crystal; symmetry; system; observed; method; remark; highest phonon wavenumber at q = 0 (without LO–TO splitting) [cm-1]
lead sulphide; R3m, no. 160; -; PbS (Fm-3m): highest zone-centre phonon 65.04 cm⁻¹ (300 K, zone-centre TO phonon); PET-MAD-S 1.6 (machine-learned potential); without LO-TO splitting; 224
Al5P3Sb2; R3m; -1.5% biaxial strain in the (10-10) plane; -; r²SCAN; without LO-TO splitting; 462
Mg2CaSe3; Immm, no. 71; -; -; GGA-PBEsol; without LO-TO splitting; 250
L12 Pt3Pb; Pm-3m; -; -; vdW-DF2; without LO-TO splitting; 120
Al3InP3Sb; P3m1, no. 156; on the lattice of InGa3P3Sb; -; GGA-PBEsol; without LO-TO splitting; 446
Ge2SSe; I-42d, no. 122; -; -; GGA-PBEsol; without LO-TO splitting; 206
Sn2Pb3SeTe4; I4mm, no. 107; +1.2% uniaxial strain along [100]; -; GGA-PBEsol; without LO-TO splitting; 120
GaCa2Sr; P4mm, no. 99; -; -; HSE06; without LO-TO splitting; 162
HfSc2Al; P4/mmm, no. 123; -; -; PET-MAD-S 1.6 (machine-learned potential); without LO-TO splitting; 283
HfNiCuIn; F-43m; -2% biaxial strain in the (001) plane; -; HSE06; without LO-TO splitting; 187
Mo3TiS4Te4; P3m1, no. 156; -0.5% uniaxial strain along [11-20]; -; r2SCAN+D3(BJ); without LO-TO splitting; 433
In5P4Sb; I-4, no. 82; on the lattice of In5As4Sb; -; r²SCAN; without LO-TO splitting; 296
SnSc4S7; P-3m1; -; -; rVV10; without LO-TO splitting; 345
K2CdF6; Fm-3m; on the lattice of Rb2CdF6; -; GGA-PBEsol; without LO-TO splitting; 465
SrBaS2O8; R-3, no. 148; at 10 GPa; -; PBEsol0+SOC; without LO-TO splitting; 1233
SnCu2BeSeS3; P1, no. 1; at 10 GPa; -; r²SCAN; without LO-TO splitting; 603
Sn4Se2STe; Cmmm, no. 65; on the lattice of Pb4Se2STe; -; SevenNet-l3i5 (machine-learned potential); without LO-TO splitting; 140
As3PSe6; Pm, no. 6; -; -; BEEF-vdW; without LO-TO splitting; 336
Bi3GaZr2; P-4m2, no. 115; -; -; HSE06; without LO-TO splitting; 178
cuprite dicopper oxide; -; -1.5% uniaxial strain along [110]; unstrained Cu2O (cuprite, Pn-3m): highest zone-centre phonon 605 cm⁻¹ (single crystal, infrared reflectance with Kramers-Kronig transformation); r²SCAN; without LO-TO splitting; 649
silicon(IV) selenide; I-42d, no. 122; -; SiSe2 (bulk chain structure of edge-sharing tetrahedra, Ibam): highest zone-centre phonon 515 cm⁻¹ (Raman); GGA-PBEsol; without LO-TO splitting; 444
Al2CuPt3; P3m1, no. 156; +3.6% biaxial strain in the (0001) plane, other dimensions held; -; EAM (force field); "doubtful: it relaxed to a cell whose proportions differ from the given one's by over 8%; without LO-TO splitting"; 234
beta-magnesium silver antimonide; P4/nmm, no. 129; +2.25% biaxial strain in the (100) plane; -; GGA-PBEsol; without LO-TO splitting; 195
In2Te; Cmcm, no. 63; -; -; HSE06; without LO-TO splitting; 108